How well do first-principles methods describe Tl2Fe3S4 (Ibam)?

Volume. Measurements give 21.13 Å³/atom (diffraction). Calculations give 21.6 Å³/atom with DFT (r2SCAN).

Density. In the lab it is 6.15 g/cm³ (Cs2Mn3S4 type, X-ray density, X-ray diffraction). Calculations give 6.02 g/cm³ with DFT (r2SCAN).